1. hafnium zirconate (Pc), biaxial ε_∥ = +2%, (100) plane: MACE-MPA-0 (machine-learned potential) atomic volume 12.3 Å3/atom
2. MnScNa2F7 (Ima2): PBE+U atomic volume 14.7 Å3/atom
3. KNaCl2 (P4/mmm): r²SCAN atomic volume 27.1 Å3/atom
4. scandium(III) nitride (P63/mmc): optB88-vdW atomic volume 13.5 Å3/atom; vs experiment: ScN (Fm-3m): volume = 10.94 Å³/atom (diffraction)
5. AgAu2Co (C2/m), ε_[100] = +1.6%, uniaxial: PBEsol atomic volume 15.5 Å3/atom
6. Mo2SSe2Te (P3m1), -0.75% biaxial strain in the (0001) plane: PBE+D3(BJ) atomic volume 19.8 Å3/atom
7. TiGeSi (F222), biaxial ε_∥ = +1%, (001) plane: PBE atomic volume 15.5 Å3/atom
8. Mg3Sr (P63/mmc), biaxial ε_∥ = +0.75%, (0001) plane: r²SCAN atomic volume 30.4 Å3/atom
9. rock-salt calcium monoselenide (Fm-3m), at 0.5 GPa: PBE atomic volume 26.2 Å3/atom
10. TiW2MoS8 (P3m1), -3% uniaxial strain along [11-20]: PBE+D3(BJ) atomic volume 17.2 Å3/atom
11. barium fluorohydride (F-43m): PET-MAD-S 1.6 (machine-learned potential) atomic volume 20.1 Å3/atom
12. Pt4Pd (R-3m), -0.8% biaxial strain in the (0001) plane: EAM (force field) atomic volume 14.8 Å3/atom
13. Bi4Se3Te3 (Pm): GFN1-xTB (tight binding) atomic volume 27.2 Å3/atom
14. gallium orthovanadate (Cmmm): PBE atomic volume 10.3 Å3/atom
15. AlGaN2 (P3m1), biaxial ε_∥ = +1.6%, (0001) plane: PET-MAD-S 1.6+D3(BJ) (machine-learned potential) atomic volume 11.1 Å3/atom
16. FeNi3 (R-3m), at 9 GPa: PBEsol atomic volume 10.1 Å3/atom; vs experiment: FeNi3 (Pm-3m) at ambient pressure: volume = 11.14 Å³/atom (diffraction)
17. TiSn2Pb3O9 (Pm): r²SCAN atomic volume 13.4 Å3/atom
18. InAuSbCl (R3m), at 1.5 GPa: PBE atomic volume 27.0 Å3/atom
19. FeMnGe2 (P6/mmm), biaxial ε_∥ = +0.5%, (0001) plane: LDA atomic volume 13.7 Å3/atom
20. fcc copper, biaxial ε_∥ = -3%, (110) plane: PET-OMAD-S (machine-learned potential) atomic volume 11.0 Å3/atom; vs experiment: unstrained Cu (Fm-3m): volume = 11.81 Å³/atom (diffraction)
21. C2GeSi5 (Cm): LDA atomic volume 14.7 Å3/atom
22. W2MoN3 (P-62c), biaxial ε_∥ = +2%, (11-20) plane: TPSS atomic volume 10.5 Å3/atom
23. NiRu (R-3m): PBE atomic volume 12.5 Å3/atom
24. Si4GeSn3 (Cm), +1.2% biaxial strain in the (001) plane: PET-OMat-S (machine-learned potential) atomic volume 26.6 Å3/atom
25. GaFe2Mn (I4/mmm): SevenNet-l3i5 (machine-learned potential) atomic volume 11.7 Å3/atom
26. GeSi5N8 (I-4), -1.5% uniaxial strain along [110]: GFN1-xTB (tight binding) atomic volume 10.6 Å3/atom
27. Al2Ga4P5As (Cm), biaxial ε_∥ = -2%, (001) plane: PBEsol atomic volume 20.1 Å3/atom
28. TaBiBa2O6 (Fm-3m): r²SCAN atomic volume 16.0 Å3/atom
29. Ti3SrBa2O9 (Cmmm), biaxial ε_∥ = -0.5%, (001) plane: rigid-ion Morse (force field) atomic volume 12.5 Å3/atom
30. NbW3Se8 (Pmm2), -2% uniaxial strain along [100]: r2SCAN+D3(BJ) atomic volume 20.6 Å3/atom
31. CuPt-ordered Ga2PAs (R3m), biaxial ε_∥ = +2%, (0001) plane: GFN1-xTB (tight binding) atomic volume 23.8 Å3/atom
32. ReSeO6 (P6/mmm), at 4.5 GPa: SevenNet-l3i5 (machine-learned potential) atomic volume 13.7 Å3/atom